DFT results

Crystal; Symmetry; Case; Functional; Remark; Result; expt.
Zr4CrN5; R-3m; +1.2% uniaxial strain along [0001]; PBEsol; -; cell volume per atom 11 Å³/atom; -
1T-TaTe2; P-3m1; -; HSE03; -; "mean density of states in a window of roughly ±0.2 eV centred on EF 0.513 states/eV per atom; Fermi velocity averaged over the Fermi surface 5.852 10⁵ m/s"; -
CrRuIr2; P4/mmm; on the lattice of NbRuIr2; HSE06; doubtful; "mean density of states in a window of roughly ±0.2 eV centred on EF 0.529 states/eV per atom; spin polarization near EF 19.86 %; maximum site-projected spin moment 3.289 μ_B"; -
LiBaSr3B3N6; R-3m; -; HSE06; -; cell volume per atom 15 Å³/atom; -
Hf3Ti2In3; Immm; -; LDA; -; mean density of states in a window of roughly ±0.2 eV centred on EF 0.847 states/eV per atom; -
FeCo3Pd; Imm2; -; SCAN+rVV10; -; "mean density of states in a window of roughly ±0.2 eV centred on EF 0.699 states/eV per atom; spin polarization near EF -61.31 %; maximum site-projected spin moment 2.868 μ_B"; -
Sb4Te3; R-3m; -; PET-OMat-S (machine-learned potential); -; formation enthalpy -0.1 eV per atom; -
Y2Sn; P4/nmm; -; PET-MAD-S 1.6 (machine-learned potential); -; cell volume per atom 29 Å³/atom; -
CaAuGe2; Cmcm; -; PET-MAD-S 1.6 (machine-learned potential); -; lowest optical phonon frequency at Γ (imaginary shown as negative) -56.52 cm-1; -
Pt4GeTe5; R-3m; +2.4% biaxial strain in the (11-20) plane; v2-sregTM; -; mean density of states in a window of roughly ±0.2 eV centred on EF 0.496 states/eV per atom; -
Sc2Ti2BiSb; I4mm; -; LDA; -; cell volume per atom 20 Å³/atom; -
LiAlS2; I-42d; -; HSE06; -; calculated minimum direct band gap 4.602 eV; -
RbRuF6; R-3m; -; AM05; -; maximum site-projected spin moment 1.528 μ_B; -
ScNbMnFe; P-43m; -; MACE-MPA-0 (machine-learned potential); -; cell volume per atom 15 Å³/atom; -
CdGa2SiAs4; I-42m; -; r²SCAN-L; -; electron band mass 0.05 m0; -
MnNb2S4Se2; P3m1; spins ferromagnetic; HSE06; -; "mean density of states in a window of roughly ±0.4 eV centred on EF 0.274 states/eV per atom; spin polarization near EF -22.95 %; maximum site-projected spin moment 3.804 μ_B"; -
cubic perovskite SrTaO3; -; -; r²SCAN; -; "a-axis length 4.032 angstrom; D_calc 8.022 g/cm^3; average distance from each atom to its closest neighbor 2.183 angstrom; minimum distance from Ta to its nearest neighbors 2.016 angstrom; largest Ta–ligand distance in the first coordination shell 2.016 angstrom"; SrTaO3 (Pm-3m): a = 4.05 Å (film, 74 nm, FFT of cross-sectional TEM image)
V6NiBi2; P-62m; on the lattice of Ti6NiBi2; PBEsol+SOC; -; net magnetization 0.0 μ_B/atom; -
BaNiO3; P6_3mc; +1% biaxial strain in the (10-10) plane; r²SCAN; doubtful; "strain energy 1.554 meV/atom; average in-plane stress (tensile positive) 2.151 GPa"; -
CaCoF6; R-3m; on the lattice of BaCoF6; PBEsol; -; "mean density of states in a window of roughly ±0.2 eV centred on EF 0.791 states/eV per atom; spin polarization near EF -99.98 %; maximum site-projected spin moment 0.748 μ_B"; -
ScGaInBN4; Pm; -; r²SCAN; -; calculated minimum direct band gap 1.679 eV; -
Ca2MnN3; P-1; -; HSE06; -; maximum site-projected spin moment 1.560 μ_B; -
CrIn; Fd-3m; -; r²SCAN+rVV10; -; net magnetization 0.0 μ_B/atom; -
CaLaNi2Si4; Amm2; -; PET-OMat-S (machine-learned potential); -; "G_Hill 55.18 GPa; modulus of elasticity (Hill average) 139.5 GPa; ν_VRH 0.264; speed of sound (longitudinal, polycrystalline) 5.959 km s⁻¹; shear sound speed (polycrystalline) 3.374 km s⁻¹; Debye characteristic temperature from elastic data 430.2 K"; -